{"formula": "indium(III) arsenate (InAsO4)", "sg": "Cmcm, no. 63", "xc": "r²SCAN", "calculated density [g/cm3]": 5.360, "mean nearest-neighbor separation [Å]": 1.753, "length of lattice vector a [Å]": 5.587, "cell parameter along the b axis [Å]": 8.201, "c-axis lattice parameter [Å]": 6.862}
{"formula": "TaLaSrBaO6", "sg": "R3, no. 146", "xc": "LDA", "formation energy referenced to the R-3 phases of Ba2LaTaO6 and Sr2LaTaO6 [meV per atom]": 3.614}
{"formula": "SnPb2MgTe4", "sg": "C2/m, no. 12", "xc": "LDA", "remark": "doubtful: the gap is so narrow that the bands may be inverted", "directional harmonic mean hole mass ⟨1/mh*⟩⁻¹ [mₑ]": 0.118}
{"formula": "SrCaAgSb", "sg": "F-43m", "xc": "PET-OMAD-S (machine-learned potential)", "formation energy per atom [eV/atom]": -0.69}
{"formula": "CsAgBr2", "sg": "R-3m", "xc": "PET-OMat-S (machine-learned potential)", "second-order elastic constant C11 [GPa]": 15.38, "second-order elastic constant C12 [GPa]": 27.68, "second-order elastic constant C13 [GPa]": 15.67, "second-order elastic constant C33 [GPa]": 31.24, "second-order elastic constant C44 [GPa]": 5.93}
{"formula": "SrPtWO6", "sg": "P312", "xc": "PET-OMat-S (machine-learned potential)", "second-order elastic constant C44 [GPa]": 33.57, "Hill-averaged Poisson ratio": 0.324, "longitudinal acoustic velocity (polycrystalline average) [km s⁻¹]": 4.508, "polycrystalline shear wave velocity [km s⁻¹]": 2.301, "Debye temperature (elastic) [K]": 313.2}
{"formula": "Ga3Al2N4P", "sg": "R3m", "xc": "r²SCAN", "length of lattice vector a [Å]": 3.259, "c-axis lattice parameter [Å]": 40.74, "calculated density [g/cm3]": 4.654, "mean nearest-neighbor separation [Å]": 1.957, "distance from nitrogen to the closest atom in its first coordination shell [Å]": 1.892, "maximum distance from N to its first-shell neighbors [Å]": 1.986}
{"formula": "AlZnPSe", "sg": "R3m, no. 160", "case": "+1.6% biaxial strain in the (0001) plane", "xc": "LDA", "calculated lowest direct bandgap [eV]": 1.695}
{"formula": "InNa5O4", "sg": "P2/m, no. 10", "xc": "SevenNet-l3i5 (machine-learned potential)", "bulk modulus K [GPa]": 54}
{"formula": "ordered CaAuP0.5Sb0.5", "sg": "P3m1, no. 156", "xc": "r²SCAN", "formation energy per atom [eV/atom]": -0.91}
{"formula": "MoV2O8", "sg": "Cmm2, no. 35", "case": "-1.5% uniaxial strain along [010]", "xc": "r²SCAN", "lowest optical phonon frequency at Γ (imaginary shown as negative) [cm^-1]": -171.1, "mean electronic dielectric constant ε∞": 5.512, "zero-frequency electronic refractive index (directional average)": 2.348}
{"formula": "SrB2C2", "sg": "I4/mcm, no. 140", "xc": "LDA", "formation energy per atom [eV/atom]": -0.33}
{"formula": "ordered Sr0.5Ca0.5Ir2Ge2", "sg": "Cmmm, no. 65", "xc": "HSE06", "lowest optical phonon frequency at Γ (imaginary shown as negative) [cm^-1]": 81.31}
{"formula": "ScPO4", "sg": "P21/c", "xc": "WC", "directional harmonic mean hole mass ⟨1/mh*⟩⁻¹ [mₑ]": 1.145}
{"formula": "A15 Mo3Si", "sg": "Pm-3n", "case": "on the lattice of Ti3Si", "xc": "WC", "calculated bandgap [eV]": 0.00, "measured": "unstrained Mo3Si (Pm-3n): band gap = 0 eV (a metal, no gap)"}
{"formula": "delafossite silver indium oxide", "case": "-1% uniaxial strain along [11-20]", "xc": "rSCAN", "atomic volume [Å³/atom]": 14.7, "measured": "unstrained AgInO2 (R-3m): volume = 14.63 Å³/atom (diffraction)"}
{"formula": "MgSbO2F", "sg": "P2_1/m, no. 11", "case": "+2% uniaxial strain along [001]", "xc": "HSE06", "calculated bandgap [eV]": 4.39}
{"formula": "Pb2As2STe4", "sg": "R3m, no. 160", "xc": "TASK", "calculated bandgap [eV]": 0.16}
{"formula": "MgAuZn2Se4", "sg": "I-42m", "xc": "MS0", "remark": "doubtful: it includes the strain energy of another functional's geometry", "formation energy per atom [eV/atom]": -0.57}
{"formula": "CuPt", "sg": "Pm-3m, no. 221", "xc": "PBEsol", "atomic volume [Å³/atom]": 13.2}
{"formula": "sphalerite-type cadmium selenide", "xc": "HSE06", "calculated bandgap [eV]": 1.49, "measured": "band gap = 1.7 eV (sphalerite, 300 K, direct)"}
{"formula": "Zn2AcPAsN3", "sg": "Cm, no. 8", "xc": "r²SCAN", "atomic volume [Å³/atom]": 15.5}
{"formula": "InBAl6N8", "sg": "P3m1, no. 156", "xc": "HISS", "calculated bandgap [eV]": 3.05}
{"formula": "ZrAl2O5", "sg": "Cmcm, no. 63", "xc": "r²SCAN", "atomic volume [Å³/atom]": 11.1}
{"formula": "rock-salt vanadium monocarbide", "xc": "r2SCAN-L", "atomic volume [Å³/atom]": 9.0, "measured": "volume = 9.14 Å³/atom (diffraction)"}
{"formula": "BiSb3Te6", "sg": "Cm, no. 8", "xc": "SCAN+rVV10", "calculated lowest direct bandgap [eV]": 0.286, "measured": "BiSb3Te6 (alloy, R-3m): band gap = 0.17 eV (FTIR absorption edge)"}
{"formula": "AuCa2O2Br", "sg": "R-3m, no. 166", "case": "-4.5% biaxial strain in the (0001) plane", "xc": "vdW-DF3-opt2", "E_strain [meV per atom]": 33.27, "average in-plane stress (tensile positive) [GPa]": -6.226}
{"formula": "TiCu3LiTe4", "sg": "P-43m, no. 215", "xc": "HSE06", "formation energy per atom [eV/atom]": -0.61}
{"formula": "Ta2PdS4Se2", "sg": "C2/m, no. 12", "xc": "LDA", "remark": "doubtful: it includes the strain energy of another functional's geometry", "formation energy per atom [eV/atom]": -0.93}
{"formula": "LaRu", "sg": "Pm-3m", "xc": "rev-vdW-DF2", "formation energy per atom [eV/atom]": -0.05}
{"formula": "BaFeAsO6", "sg": "P312", "case": "on the lattice of BaRuAsO6", "xc": "MACE-MPA-0 (machine-learned potential)", "lowest optical phonon frequency at Γ (imaginary shown as negative) [cm^-1]": 80.39}
{"formula": "W3Ta5N8", "sg": "C2/m, no. 12", "xc": "HISS+SOC", "calculated bandgap [eV]": 0.00}